We ran PBEsol on GaAlN2 [P3m1, No. 156] ((0001) biaxial strain, ε∥ = +0.5%) and found that its lattice parameter a is 3.162 Å and its length of lattice vector c is 5.083 Å. We ran PBE on a sheet of Ga2BiSbTe6 (remark: doubtful: the cell and its end members may not have kept one structure) and found that its mixing energy relative to isostructural Bi3SbTe6 and Ga3SbTe6 sheets is 23.54 meV/atom. When a Nb-on-Zr substitution in C15 ZrCo2 (doped with 25% niobium) is calculated with r²SCAN, the lattice parameter a is 6.798 Å, the average of the 16 shortest interatomic distances from the doping site is 2.830 Å and the ΔV_atom/V_atom is -1.777 %. When AuCdSn2 [P-3m1] is calculated with PET-MAD-S 1.6 (machine-learned potential) (remark: without LO-TO splitting), the maximum zone-center phonon frequency (no LO-TO splitting) is 141 cm-1. We ran r²SCAN on the (11-20) surface of Pb3SSeTe [P3m1] (4.3 Å film) (remark: doubtful: it includes the strain energy of another functional's geometry) and found that its surface energy is 0.2 J m⁻². When a neutral Ir-on-W antisite (site 2 of 2) in W2RuIrO8 [Cmm2, No. 35] (cell size N_atoms = 24) is calculated with PBE (remark: doubtful: the average over energy may be far from the value at the Fermi level itself, and can even change the other way), the near-Fermi-level density of states (DOS, window half-width ≈ 0.4 eV) is 0.300 states/eV per atom. We ran PBE on SnGeS2(010) [Cm, No. 8] (4.0 Å thick film) and found that its conduction band minimum below the vacuum level is 3.6 eV. We ran PBEsol on a neutral vacant Sc site in ScTaInC [P63mc, No. 186] (biaxial ε∥ = +0.8% on (0001), 32 atoms/cell) and found that its near-Fermi-level density of states (DOS, window half-width ≈ 0.4 eV) is 0.430 states/eV per atom. We ran r²SCAN on the (001) surface of CuAuSn [I4/mmm] (19.2 Å film) and found that its calculated bandgap is 0.0 eV. We ran revPBE+D3(BJ) on SnSiO4(110) [C2221, No. 20] (15.8 Å thick film) (remark: doubtful: it includes the strain energy of another functional's geometry) and found that its surface energy is 0.6 J m⁻². We ran PBE+D3(BJ) on a sheet of HfSTe [P3m1] (2 layers) (remark: doubtful) and found that its work function is 4.6 eV. In experiments on GaAlO3 (alloy, R-3c), the band gap is 6.45 eV (film, XPS energy-loss onset). When a neutral vacant O site (site 1 of 2) in GaAlO3 [R32, No. 155] (cell size N_atoms = 40) is calculated with r²SCAN, the calculated max. energy gap near EF is 3.897 eV and the calculated HOMO-LUMO energy gap ΔEHL is 3.897 eV. We ran r²SCAN+D3(BJ) on a sheet of Sn2SSe3 [Pc, No. 7] (layer number N = 1) (remark: doubtful) and found that its conduction band minimum below the vacuum level is 5.1 eV. We ran PBEsol on a neutral vacant Y site in YCoGa5 [P4/mmm, No. 123] (cell size N_atoms = 28) and found that its near-Fermi-level density of states (DOS, window half-width ≈ 0.4 eV) is 0.380 states/eV per atom. When a neutral vacant O site (3-fold site) in magnesium titanium trioxide (MgTiO3) [C2/m, No. 12] (30-atom host supercell, chemical potentials taken from the elemental phases) is calculated with BLYP (remark: doubtful: it includes the strain energy of another functional's geometry), the ΔEf is 6.3 eV. When the (100) surface of Ga2InPAs2 [I-4m2] (6.1 Å film) is calculated with PBEsol, the conduction band minimum below the vacuum level is 4.9 eV. We ran revPBE on TaNb2N3 [P-62m, No. 189] and found that its near-Fermi-level density of states (DOS, window half-width ≈ 0.4 eV) is 0.101 states/eV per atom. We ran r²SCAN on SnGe5 [Imm2, No. 44] and found that its near-Fermi-level density of states (DOS, window half-width ≈ 0.2 eV) is 0.009 states/eV per atom. We ran PBE0 on N substituting for O (next to 2 Mg and 2 Ti) in MgZrTiO5 [Amm2] (10% N) (remark: doubtful) and found that its calculated max. energy gap near EF is 2.784 eV. We ran PBEsol on tungsten monophosphide (WP) [P-6m2, No. 187] and found that its lattice parameter a is 3.212 Å and its length of lattice vector c is 3.195 Å. When SrCuNiAs2 [I-4m2, No. 119] is calculated with AM05 (remark: doubtful: it includes the strain energy of another functional's geometry), the ΔHf is -0.6 eV atom⁻¹. We ran LDA on a sheet of niobium(IV) sulfide (NbS2) [P63/mmc, No. 194] (4 monolayers) and found that its near-Fermi-level density of states (DOS, window half-width ≈ 0.2 eV) is 0.845 states/eV per atom. In the lab, Mg (P63/mmc) shows a volume of 23.79 Å³/atom (diffraction). When body-centered cubic elemental magnesium is calculated with PET-OMAD-S (machine-learned potential), the cell volume per atom is 22 Å³/atom. When the (100) surface of SnSiGe2 [Pmn21] (10.3 Å film, hydrogen-capped) is calculated with PBE+D3(BJ), the conduction band minimum below the vacuum level is 3.6 eV. We ran rev-vdW-DF2 on a neutral vacant S site (next to 3 W) in MoWS4 [P-6m2, No. 187] (biaxial ε∥ = -1% on (0001), 24 atoms/cell) and found that its mean radial displacement of the defect's first coordination shell (positive outward) is -0.046 Å and its largest atomic shift in the host crystal is 0.055 Å. We ran LDA on Al4GeO8(001) [C2/m, No. 12] (22.8 Å thick film) and found that its conduction band minimum below the vacuum level is 4.7 eV. As measured, YTaO4 (P2/c) has an optical gap of 5.1 eV (at an unstated temperature, from absorption and luminescence, on a powder). When a neutral Y-on-Ta antisite in M'-yttrium orthotantalate [P2/c, No. 13] (cell size N_atoms = 24) is calculated with HSEsol, the calculated max. energy gap near EF is 5.277 eV and the calculated HOMO-LUMO energy gap ΔEHL is 0.296 eV. When rhombohedral tetraaluminium tricarbide(11-20) (5.0 Å thick film) is calculated with HSE06+D3(BJ), the valence band maximum below the vacuum level is 5.1 eV. We ran LDA on TaNbSe8(110) [P422, No. 89] (8.3 Å thick film) (remark: doubtful) and found that its total density of states (TDOS) at EF is 0.459 states/eV per atom. We ran r²SCAN on a (100)-oriented surface of carborundum (SiC) [Pmma, No. 51] (4.5 Å thick film) and found that its near-Fermi-level density of states (DOS, window half-width ≈ 0.2 eV) is 0.440 states/eV per atom. When In2PSb(11-20) [P3m1, No. 156] (4.4 Å thick film) is calculated with PBEsol, the valence band maximum below the vacuum level is 5.2 eV. We ran revPBE on Ga substituting for Cd (site 1 of 2) in Cd2Zn3S5 [Cm] (1 in 6) (remark: doubtful: the moment doesn't fit the electron count, so bands are partly filled on this k-mesh) and found that its net magnetic moment of the simulation cell (spin only) is 0.778 Bohr magnetons and its largest atomic spin magnetic moment is 0.211 Bohr magnetons.